crystal, space group, case, theory, remark, result, experiment
NiPtFeMn, P4mm, -, LDA, -, a-axis length 2.609 Å; lattice parameter c 6.968 Å, -
NbTaO5, Pm, "H_{O} center (next to 2 Ta), on 1 of 20 sublattice sites", r²SCAN, -, a-axis length 3.826 Å; cell length b 3.850 Å; lattice parameter c 6.799 Å; average bond length at the dopant site (2 nearest neighbors) 1.959 Å; volume change per atom -0.533 %, -
MoN, P6_3/mmc, "W_{Mo} center (site 2 of 2), 6.25% W doping", r²SCAN, -, a-axis length 2.849 Å; lattice parameter c 11.42 Å; average bond length at the dopant site (6 nearest neighbors) 2.206 Å; volume change per atom 0.085 %, -
Cu3Ag2Ni, C2/m, -, GGA-PBEsol, -, a-axis length 8.729 Å; cell length b 2.697 Å; lattice parameter c 7.284 Å; crystallographic density D_x 9.859 g/cc; average nearest-neighbour interatomic distance 2.582 Å; β (conventional cell) 114.0 °, -
SrRuBi2, C2/m, -, GGA-PBEsol, -, a-axis length 6.408 Å; cell length b 6.408 Å; lattice parameter c 11.05 Å, -
Co7Hf4Ge6, Im-3m, -, GGA-PBEsol, -, a-axis length 7.759 Å, -
tetragonal ZrO2, -, "Nb_{Zr} center, on 1 of 8 sublattice sites", r²SCAN, -, a-axis length 3.600 Å; lattice parameter c 5.197 Å; average bond length at the dopant site (4 nearest neighbors) 2.005 Å; volume change per atom -0.724 %, -
Cu2Ca3O4Cl2, I4/mmm, -, GGA-PBE, -, a-axis length 3.876 Å; lattice parameter c 21.82 Å; crystallographic density D_x 3.873 g/cc; average nearest-neighbour interatomic distance 2.254 Å; shortest interatomic distance d_min 1.940 Å, "a = 3.861, c = 21.349 Å (powder X-ray diffraction)"
Al2Ga3N2P3, Cm, -, GGA-PBE, -, a-axis length 6.298 Å; cell length b 3.636 Å; lattice parameter c 15.00 Å, -
TiHfSi2O8, P1, -, GGA-PBE, doubtful, a-axis length 5.303 Å, -
ScGaAlN3, I4mm, "S substituting for N (next to 1 Al, 1 Ga and 4 Sc), under -2% of biaxial strain in the (001) plane, 16.7% S", GGA-PBEsol, -, a-axis length 2.987 Å; lattice parameter c 15.23 Å; average bond length at the dopant site (6 nearest neighbors) 2.457 Å; volume change per atom 18.53 %, -
calcite-type SrCO3, R-3c, "Mg substituting for Sr, 1 in 8", r²SCAN, -, a-axis length 5.099 Å; lattice parameter c 18.07 Å; average bond length at the dopant site (6 nearest neighbors) 2.157 Å; volume change per atom -6.238 %, -
face-centered cubic Ir, -, -, GGA-PBE, -, a-axis length 3.868 Å; crystallographic density D_x 22.06 g/cc; average nearest-neighbour interatomic distance 2.735 Å; mean separation ⟨d⟩ between iridium and its 12 closest neighbors 2.735 Å, "a = 3.82 Å (fcc), density 22420 kg/m³ (fcc, 290 K)"
Mo4SSe7, P3m1, -, PBE+D3(BJ), -, a-axis length 3.259 Å; lattice parameter c 25.25 Å, -
TiNb3Al2C2, P3m1, -, GGA-PBE, -, a-axis length 3.095 Å; lattice parameter c 13.94 Å, -
Al6C3N2, R-3m, -, GGA-PBE, -, a-axis length 3.275 Å; lattice parameter c 40.52 Å, "a = 3.248, c = 40.03 Å (15R)"
Si7Ge6Sn, Cm, "P_{Si} center (site 6 of 7), on 1 of 21 sublattice sites", GGA-PBE, -, a-axis length 6.965 Å; cell length b 4.017 Å; lattice parameter c 22.97 Å; average bond length at the dopant site (4 nearest neighbors) 2.457 Å; volume change per atom 0.136 %, -
CuGaTi2O6, R3, "Hg substituting for Ga, 1 in 4", GGA-PBE, -, a-axis length 5.154 Å; lattice parameter c 14.13 Å; average bond length at the dopant site (6 nearest neighbors) 2.335 Å; volume change per atom 3.470 %, -
OsHf, R-3m, "Nb_{Hf} center, biaxial ε_∥ = +2% on (111), doping level 1/16", GGA-PBE, -, a-axis length 4.695 Å; lattice parameter c 5.538 Å; average bond length at the dopant site (8 nearest neighbors) 2.809 Å; volume change per atom -0.260 %, -
Si2CGe, P-4m2, "N_{C} center, on 1 of 8 sublattice sites", GGA-PBEsol, -, a-axis length 3.452 Å; lattice parameter c 5.008 Å; average bond length at the dopant site (4 nearest neighbors) 1.993 Å; volume change per atom 0.161 %, -
vacancy-ordered double perovskite SnCs2Br6, -, -, GGA-PBEsol, -, a-axis length 10.81 Å, a = 10.8 Å
Mg2AsI, R3m, -, GGA-PBE, -, a-axis length 4.461 Å; lattice parameter c 23.03 Å; crystallographic density D_x 3.144 g/cc; average nearest-neighbour interatomic distance 2.631 Å; shortest interatomic distance d_min 2.488 Å, -
wurtzite GaN, P63mc, -, GGA-PBE, -, a-axis length 3.218 Å; lattice parameter c 5.243 Å; crystallographic density D_x 5.913 g/cc; average nearest-neighbour interatomic distance 1.967 Å; mean separation ⟨d⟩ between nitrogen and its 4 closest neighbors 1.969 Å, "a = 3.189, c = 5.186 Å (300 K), density 6.1 g/cm³ (wurtzite, 300 K)"
C49 TiSi2, Cmcm, -, GGA-PBE, -, a-axis length 3.551 Å; cell length b 13.58 Å; lattice parameter c 3.582 Å; crystallographic density D_x 4.001 g/cc; average nearest-neighbour interatomic distance 2.507 Å; shortest interatomic distance d_min 2.407 Å, "density 3.9 g/cm³ (C49); TiSi2 (Cmcm): a = 3.55, b = 13.49, c = 3.55 Å (film, X-ray diffraction, on the paper's own axes)"
AlSc3YN5, Imm2, -, GGA-PBEsol, -, a-axis length 3.159 Å; cell length b 4.545 Å; lattice parameter c 15.83 Å, -
Zn4SnO5, I-4, -, GGA-PBEsol, -, a-axis length 7.410 Å; lattice parameter c 4.739 Å; crystallographic density D_x 5.874 g/cc; average nearest-neighbour interatomic distance 2.014 Å; mean separation ⟨d⟩ between tin and its 4 closest neighbors 2.261 Å, -
InS, R3m, -, PBE+D3(BJ), -, a-axis length 3.885 Å; lattice parameter c 24.09 Å; crystallographic density D_x 4.649 g/cc; average nearest-neighbour interatomic distance 2.535 Å; average spacing between adjacent layers 8.028 Å, "InS (orthorhombic, Pnnm): density 5.2 g/cm³ (298 K)"
Ge2SiN4, Pm, "C_{N} center (site 4 of 8), on 1 of 16 sublattice sites", GGA-PBEsol, -, a-axis length 7.948 Å; cell length b 3.044 Å; lattice parameter c 7.945 Å; average bond length at the dopant site (3 nearest neighbors) 1.847 Å; volume change per atom 1.312 %, -
alpha-quartz SiO2, P3_221, -, GGA-PBE, -, a-axis length 5.029 Å; lattice parameter c 5.518 Å; crystallographic density D_x 2.476 g/cc; average nearest-neighbour interatomic distance 1.625 Å; shortest interatomic distance d_min 1.625 Å, "a = 4.9, c = 5.39 Å (α quartz, 298 K), density 2.65 g/cm³ (β-quartz (low-temperature form, trigonal), 293 K)"
NbTaK2O6, Fm-3m, "Mo_{Ta} center, on 1 of 4 sublattice sites", GGA-PBE, -, a-axis length 8.037 Å; average bond length at the dopant site (6 nearest neighbors) 1.974 Å; volume change per atom -0.648 %, -
Ni2Pd3PtSi3, Amm2, -, GGA-PBEsol, -, a-axis length 3.524 Å; cell length b 10.56 Å; lattice parameter c 6.274 Å; crystallographic density D_x 10.19 g/cc; average nearest-neighbour interatomic distance 2.356 Å; shortest interatomic distance d_min 2.300 Å, -
GaSc2N3, Immm, "Si_{N} center (site 1 of 2), 6.67% Si doping", GGA-PBE, -, a-axis length 3.217 Å; cell length b 4.643 Å; lattice parameter c 9.457 Å; average bond length at the dopant site (6 nearest neighbors) 2.561 Å; volume change per atom 6.698 %, -